orthorhombic AlNa3SeSi (space group #46) was studied in GGA-PBEsol, where its hole mass (harmonic mean over directions) equals 0.879 m_e.

Within GFN1-xTB (tight binding), beta-Si3N4 (space group P63/m) (+2.4% uniaxial strain along [1-100], other dimensions held) is found to have a hole mass (harmonic mean over directions) of 1.761 m_e, an energy relative to the unstrained cell of 6.439 meV/atom and a uniaxial stress, positive in tension of 7.510 GPa.

Within GGA-PBEsol, trigonal PbSeTeZn (space group #156) is found to have a hole mass (harmonic mean over directions) of 0.342 m_e.

cubic Cl6Cs2Ti (space group #225) (at 6 GPa) was studied in TASK (remark: doubtful), where its hole mass (harmonic mean over directions) equals 3.040 m_e.

Within GGA-PBEsol, rhombohedral Cl2ILi (space group #166) is found to have a hole mass (harmonic mean over directions) of 1.196 m_e.

monoclinic AsB6P3Sb2 (space group #6) was studied in revPBE, where its hole mass (harmonic mean over directions) equals 0.264 m_e.

Within LDA, W4Se7Te (space group Cm) (-2.4% biaxial strain in the (100) plane) is found to have a hole mass (harmonic mean over directions) of 0.584 m_e.

tetragonal MnO2 (space group #102) (-2% biaxial strain in the (001) plane) was studied in GGA-PBE, where its hole mass (harmonic mean over directions) equals 2.089 m_e, its largest spin moment on one atom equals 2.507 μB and its mean in-plane stress, positive in tension equals -7.853 GPa. Experiment gives unstrained MnO2 (P42/mnm) an ordered moment of 2.34 μB (for Mn).